First-principles data

| Formula | Symmetry | Functional | Bulk elastic modulus [GPa] | experimental value |
|---|---|---|---|---|
| Bi2Ga4O9 | Pbam | optB86b-vdW | 93 | bulk modulus 102 GPa (synchrotron powder XRD in diamond anvil cell) |